Simulation summary

HISS+SOC gives LaNiAs2 (P4/nmm) an average DOS within approximately ±0.2 eV of the Fermi level of 0.356 states/eV per atom.
HSE06 predicts that Sr2In2Se5 (Ima2) has a computed direct band gap of 0.830 eV.
CHGNet 0.3.0 (machine-learned potential) predicts that LaSF (P4/nmm) has a V/N of 19.2 A^3/atom. Experiment gives LaSF (P4/nmm) a volume of 18.96 Å³/atom (diffraction).
r²SCAN+D3(BJ) predicts that TiPt2S5Se (Cm) (+1.5% uniaxial strain along [100], other dimensions held) has a nearest-neighbor distance averaged over all atoms of 2.383 Å, a shortest Ti–neighbor distance in the first coordination shell of 2.341 Å and a maximum distance from Ti to its first-shell neighbors of 2.609 Å.
PBEsol predicts that Cs2NiF5 (P4/mmm) has a V/N of 20.4 A^3/atom.
r²SCAN gives CdHg3Te4 (I-42m) (+1% biaxial strain in the (100) plane) a V/N of 35.6 A^3/atom.
MACE-MPA-0 (machine-learned potential) gives Ag3Sn (Imm2) a V/N of 19.7 A^3/atom. When Ag3Sn (Pmmn) is measured, the volume is 18.49 Å³/atom (diffraction).
PBEsol predicts that Ba2AlO4 (I4/mmm) has an incompressibility of 100 GPa.
EV93 predicts that NbPt2Se4Te2 (Cm) (+1% uniaxial strain along [010], other dimensions held) has an average DOS within approximately ±0.2 eV of the Fermi level of 0.476 states/eV per atom.
SCAN predicts that Pt7Si (Fm-3m) has a V/N of 14.5 A^3/atom.
PET-OMat-S (machine-learned potential) predicts that WNi3 (Pmmn) has a V/N of 11.8 A^3/atom.
PBEsol predicts that NaAuTe2 (C2/m) (-1% biaxial strain in the (001) plane) has an average DOS within approximately ±0.2 eV of the Fermi level of 0.181 states/eV per atom, an average v_F of 8.542 10⁵ m/s, an energy relative to the unstrained structure of 1.144 meV atom⁻¹ and an avg. in-plane stress (+ = tension) of -0.556 GPa.
vdW-DF2 predicts that Mg2Ta3O8 (C2/m) (remark: doubtful: a missing or small moment may come from starting with too little spin, or none) has a computed band gap of 0.00 eV.
SOGGA11 gives CrAl3 (I4/mmm) (+2% uniaxial strain along [001], other dimensions held) (remark: not the ground state) a net magnetic moment μ of 0.47 μB/atom.
HSEsol predicts that Hf3B4 (Immm) (at 10 GPa) has a V/N of 11.0 A^3/atom.
TASK gives HP1-SiS2 (P21/c) an electron effective mass of 0.75 m_0.
HSE06 predicts that Y4Co2Sn5 (C2/m) (+1% biaxial strain in the (010) plane) has a V/N of 23.3 A^3/atom.
AM05 gives BaMg2Cd3 (P4/mmm) (on the lattice of BaMg2Au3) an average DOS within approximately ±0.2 eV of the Fermi level of 0.415 states/eV per atom.
SCAN predicts that YbFCl (P4/nmm) (at 6 GPa) (remark: 4f levels left out) has a computed direct band gap of 6.246 eV.
HSE06 gives Na2TlInCl4 (Imma) a computed direct band gap of 3.755 eV and a direction-averaged hole mass m_h (harmonic mean) of 1.805 m_0.
r²SCAN predicts that Heusler MnCo2Sn has a net magnetic moment μ of 1.30 μB/atom. When it is measured, the saturation moment per atom is 1.27 μB (saturation magnetisation).
HSE06+D3(BJ) predicts that C2H2N4O12 (P21/c) (+2.4% biaxial strain in the (010) plane, other dimensions held) (remark: doubtful) has a direction-averaged hole mass m_h (harmonic mean) of 4.230 m_0.
PET-OMat-S (machine-learned potential) gives RbTiSe2 (C2/c) (remark: without LO-TO splitting) a highest phonon wavenumber at q = 0 (without LO–TO splitting) of 345 cm-1.
MS2 predicts that Nb7Si (I4/mmm) has a reflectance at 589 nm of 61.59 %, a n at 589 nm of 2.748, an optical constant k at λ = 589 nm of 3.817, a n at 193 nm of 1.044 and an optical constant k at λ = 193 nm of 2.823.
r²SCAN gives Sr4Au2O (P21/m) (on the lattice of Ba4Au2O) an average DOS within approximately ±0.4 eV of the Fermi level of 0.494 states/eV per atom.
r²SCAN predicts that MgBeMn2Te4 (Cm) (+4.5% uniaxial strain along [010], other dimensions held) has a net magnetic moment μ of 0.00 μB/atom.
r²SCAN-L gives Ga4SnSe8 (R3m) an average DOS within approximately ±0.4 eV of the Fermi level of 0.302 states/eV per atom.
MACE-MPA-0 (machine-learned potential) gives chromium(II) oxide (CrO) (P42/mmc) (remark: doubtful: it relaxed to a cell whose proportions differ from the given one's by over 8%) a V/N of 13.0 A^3/atom.
HSE06 predicts that Zr3MoC4 (I4/mmm) has a ΔE_f of -0.69 eV/atom.
SevenNet-0 (machine-learned potential) gives PdPtNi2Ge2 (P4mm) a V/N of 13.9 A^3/atom.
r²SCAN gives SrAg6Sn2 (P4/mmm) a ΔE_f of -0.18 eV/atom.
HSE06 gives Mg2AgAlTe4 (I-42m) an electron effective mass of 0.16 m_0.